Sc2SbAsO6 (R3m, #160), under biaxial strain of +0.8% in the (10-10) plane
functional: DFT (LDA)
volume: 14 Å³ per atom

Ag4Hg2Si2Te5Se3 (P1, #1)
functional: r2SCANh+SOC
volume: 29 Å³ per atom

YTa2Ge2 (I4/mmm)
functional: DFT-PBEsol
formation energy: -0.6 eV per atom

HfZrCu4 (F-43m, #216)
functional: DFT-HSE06
density of states within about 0.2 eV of the Fermi level: 0.587 states/eV per atom

Cd2Zn4S2TeSe3 (C2, #5)
functional: r2SCAN+D3(BJ)
remark: doubtful: it includes the strain energy of another functional's geometry
formation energy: -0.8 eV per atom

WVSi2 (P-6m2)
functional: DFT-PBEsol
formation energy: -0.2 eV per atom

TiNiGe (Pnma, #62), [010] axis strained uniaxially by -2%
functional: DFT-PBEsol
lowest optical phonon at the zone centre (negative if imaginary): 114.9 cm⁻¹

LaVO4 (lanthanum orthovanadate) (Pban, #50)
functional: PET-OMAD-S (machine-learned potential)
bulk modulus: 117 GPa
lab value: LaVO4 (P21/c): bulk modulus 99 GPa (equation of state)

RbBeCl3 (Cmc21), +2.4% uniaxial strain along [001]
functional: DFT-r2SCAN
lattice constant a: 6.886 Å
lattice constant b: 13.45 Å
lattice constant c: 5.898 Å
density: 2.442 g/cm³
mean distance to the nearest neighbour: 2.275 Å
shortest distance from Rb to its first shell of neighbours: 3.366 Å

B2NP (I-42d), -2% uniaxial strain along [100]
functional: r2SCAN-L
volume: 9 Å³ per atom

Cd2Mg2S3Te (R3m, #160)
functional: DFT-HSE06
calculated smallest direct gap: 1.148 eV

LiCu3 (Pmm2, #25)
functional: DFT-r2SCAN
resistivity at 300 K: 4 μΩ cm

CdPb5S2Se4 (P1, #1), keeping the CdHg5S2Se4 lattice
functional: DFT-HSE06
calculated band gap: 0.8 eV

In5Ga2P5As2 (R3m, #160), external pressure of 1 GPa
functional: DFT-PBEsol
remark: without LO-TO splitting
highest zone-center phonon frequency: 365 cm⁻¹

Sc2HfPt2 (P-3m1, #164)
functional: DFT-PBEsol
resistivity times mean free path, ρλ (in the basal plane): 14.90 10⁻¹⁶ Ω m²
resistivity times mean free path, ρλ (along c): 22.62 10⁻¹⁶ Ω m²
Poisson's ratio (Hill average): 0.338
longitudinal speed of sound in a polycrystal: 4.249 km/s
transverse speed of sound in a polycrystal: 2.100 km/s
elastic Debye temperature: 258.5 K

Cu6Zn2N (Fm-3m, #225)
functional: DFT-r2SCAN
volume: 12 Å³ per atom

AgZnInSeS2 (P1, #1)
functional: SevenNet-0+D3(BJ) (machine-learned potential)
volume: 24 Å³ per atom

CsCaTlF4 (I4mm)
functional: PET-MAD-S 1.6 (machine-learned potential)
volume: 20 Å³ per atom

Ba3Mg2ZnCu6 (C2/m)
functional: r2SCAN+SOC
remark: doubtful: it includes the strain energy of another functional's geometry
formation energy: -0.1 eV per atom

chalcopyrite CuAlSe2 (I-42d), +0.75% uniaxial strain along [110]
functional: DFT-r2SCAN
volume: 22 Å³ per atom
lab value: unstrained CuAlSe2 (I-42d): volume 21.54 Å³/atom (diffraction)

Y4N2Br3Cl3 (Cm)
functional: DFT-PBEsol
mean electronic relative permittivity: 4.189
long-wavelength refractive index (mean over directions): 2.047

ZrGa (P4/mmm)
functional: RPA@r2SCAN
formation energy: -0.6 eV per atom

YTiIr2Al (I-4m2, #119)
functional: BEEF-vdW
volume: 19 Å³ per atom

BaSrCdP2 (Cmc21)
functional: PBE0
lowest optical phonon at the zone centre (negative if imaginary): 67.23 cm⁻¹

La6BiS12 (R-3, #148)
functional: BEEF-vdW
remark: doubtful: it includes the strain energy of another functional's geometry
formation energy: -1.8 eV per atom

Zr4Rh4As3P (P-43m, #215)
functional: DFT-r2SCAN
formation energy: -1.2 eV per atom

InGaO2 (P3m1, #156)
functional: r2SCAN+D3(BJ)
remark: without LO-TO splitting
highest zone-center phonon frequency: 501 cm⁻¹

MnIrCo4 (F-43m, #216)
functional: DFT-r2SCAN
remark: doubtful: two programs disagree under PBEsol
spin polarisation near the Fermi level: -63.89 %

Sr2CaO3 (P-3m1, #164), ε_biax = +1% in the (0001) plane, all other strains zero
functional: DFT-r2SCAN
energy relative to the unstrained cell: 2.056 meV/atom
mean in-plane stress, positive in tension: 2.294 GPa

Mg2AlBiO6 (R3, #146)
functional: DFT-PBEsol
elastic constant C33: 270.1 GPa
elastic constant C44: 91.02 GPa
Poisson's ratio (Hill average): 0.262
longitudinal speed of sound in a polycrystal: 6.918 km/s
transverse speed of sound in a polycrystal: 3.927 km/s
elastic Debye temperature: 590.6 K

Cs2HfCl4Br2 (I4/mmm, #139)
functional: r2SCAN+rVV10
formation energy: -2.3 eV per atom

MnPt5 (Cmmm, #65)
functional: DFT-PBEsol
lowest optical phonon at the zone centre (negative if imaginary): 98.58 cm⁻¹